First-principles data

Compound, Space group, Case, measured, Theory, Remark, Result
cubic perovskite strontium titanium trioxide, -, -, band gap = 3.2 eV (298 K), DFT-HSE06, -, computed band gap 3.35 eV
Rh2O3(II)-type diindium trioxide, -, -, In2O3 (Ia-3): electron mass = 0.3 m_e (crystalline), revTPSS, -, electron effective mass m* 0.12 mₑ
face-centered cubic gold, -, -, "volume = 16.88 Å³/atom (293 K, diffraction)", DFT-r2SCAN, -, atomic volume 17.6 A^3/atom
franklinite (zinc iron oxide), -, ferromagnetic, "ZnFe2O4 (spinel, Fd-3m): optical gap = 1.9 eV (indirect)", WC, -, computed band gap 0.00 eV
KNaGeAs2, Ima2, -0.5% biaxial strain in the (001) plane, -, PET-OMAD-S+D3(BJ) (machine-learned potential), -, atomic volume 25.9 A^3/atom
orthorhombic B₅GaN₄P₂, "Amm2, No. 38", -, -, PBE+D3(BJ), -, a-axis length 6.556 Å; b 2.820 Å; unit cell dimension c 15.11 Å; density 2.874 g/cc; average nearest-neighbor distance ⟨d_NN⟩ 1.571 Å; shortest P–neighbor distance in the first coordination shell 1.725 Å
WVO4, Immm, -, -, DFT-PBEsol, -, N(E) within ~0.4 eV of E_F 0.515 states/eV per atom; highest spin magnetic moment among all atomic sites 1.008 Bohr magnetons
hexagonal SnC (tin monocarbide), "P6₃/mmc, No. 194", -, -, DFT (LDA), -, atomic volume 19.6 A^3/atom
B1 germanium carbide, -, -, -, MACE-MPA-0 (machine-learned potential), -, ΔE (vs. Cm phase) 521.0 meV atom⁻¹
NaLiMn3O6, C2, +3% uniaxial strain along [100], -, PBE+U, -, highest spin magnetic moment among all atomic sites 3.811 Bohr magnetons
Ni4GeSi3, Amm2, +0.75% biaxial strain in the (001) plane, -, DFT-r2SCAN, -, atomic volume 11.9 A^3/atom
monoclinic N₆Ta₅W, "C2/m, No. 12", at the lattice parameters of WMo₅N₆, -, DFT-PBE, -, computed band gap 0.00 eV
rhombohedral CdO₆Sn₂Zn, "R3, No. 146", -, -, PBE0@PBE, -, computed band gap 3.34 eV
orthorhombic MnMoO₄, "Cmmm, No. 65", -, "MnMoO4 (C2/m): formation enthalpy = -284.8 kcal/mol (298 K, solution calorimetry)", DFT-r2SCAN, doubtful: it includes the strain energy of another functional's geometry, formation enthalpy -2.11 eV atom⁻¹
IrPtNi6Si8, Pm, -, -, DFT-PBE, doubtful: it includes the strain energy of another functional's geometry, formation enthalpy -0.53 eV atom⁻¹
cubic gallium monophosphide, -, -, "bulk modulus = 87.5 GPa (zinc blende, single crystal, single-crystal XRD in diamond anvil cell)", r2SCAN+D3(BJ), -, bulk modulus K 91 GPa
tetragonal BrI₂PbRb, "P4/mmm, No. 123", at p = 3 GPa, -, DFT (LDA), -, hole effective mass m_h* harmonically averaged over directions 0.084 mₑ
hexagonal MoNbS₈W₂, "P6̄m2, No. 187", -, -, r2SCAN+rVV10, doubtful, N(E) within ~0.4 eV of E_F 0.181 states/eV per atom
alpha-trilithium nitride, -, "biaxial ε_∥ = -0.5%, (0001) plane", unstrained Li3N (P6/mmm): band gap = 2.2 eV (300 K), HSE06@PBE, -, computed band gap 2.10 eV
LaAlSc2O6, P4/mmm, -, -, DFT-r2SCAN, doubtful, N(E) within ~0.2 eV of E_F 0.152 states/eV per atom
trigonal C₈GeSi₇, "P3m1, No. 156", uniaxially strained by +1.5% along [0001], -, GFN1-xTB (tight binding), -, electron effective mass m* 0.60 mₑ
tetragonal Ge₅Pb₃Sn₂, "I4̄m2, No. 119", -, -, LAK, -, N(E) within ~0.2 eV of E_F 0.124 states/eV per atom
trigonal GaInN₃Y, "P3m1, No. 156", -, -, DFT (LDA), -, computed smallest direct gap 1.429 eV
tetragonal GeSi₁₄Sn, "P4̄m2, No. 115", -, -, GFN1-xTB (tight binding), -, Hill-averaged shear modulus G_H 41.37 GPa; Young's modulus (Voigt–Reuss–Hill average) 106.2 GPa; elastic modulus C11 142.2 GPa; elastic modulus C12 41.71 GPa; elastic modulus C13 61.74 GPa; elastic modulus C33 123.0 GPa
Lu2ZnS4, Fd-3m, on the lattice of Lu2CdS4, -, PET-OMat-S+D3(BJ) (machine-learned potential), -, polycrystalline longitudinal sound velocity 4.112 km s⁻¹; transverse acoustic velocity v_T in polycrystalline form 2.380 km s⁻¹; Debye temperature (elastic) 273.7 K
Sn2GeSiO8, C2, -, -, SevenNet-0 (machine-learned potential), without LO-TO splitting, highest-frequency Γ mode without LO–TO splitting 963 cm-1
alpha-MoSi2, I4/mmm, at 6 GPa, MoSi2 (I4/mmm) at ambient pressure: volume = 13.42 Å³/atom (diffraction), DFT-PBEsol, -, atomic volume 13.0 A^3/atom
rhombohedral ClKPTi, "R3m, No. 160", uniaxially strained by -3% along [0001], -, PET-OMat-S (machine-learned potential), -, atomic volume 23.1 A^3/atom
rhombohedral Cu₃Ni₃Sn₂, "R3̄m, No. 166", -, -, LAK, -, N(E) within ~0.2 eV of E_F 0.413 states/eV per atom
tetragonal GeSi₆Sn, "P4̄2m, No. 111", at p = 1.5 GPa, -, GFN1-xTB (tight binding), -, lowest zone-center optical phonon frequency (negative if imaginary) 55.49 cm-1
CdSn3O4, P4mm, -, -, PBE+D3(BJ), -, computed smallest direct gap 1.193 eV
Mn6FeNi7, P4/mmm, -4.5% biaxial strain in the (001) plane, -, DFT-PBE, -, ε_zz (z normal to the (001) plane) 9.463 %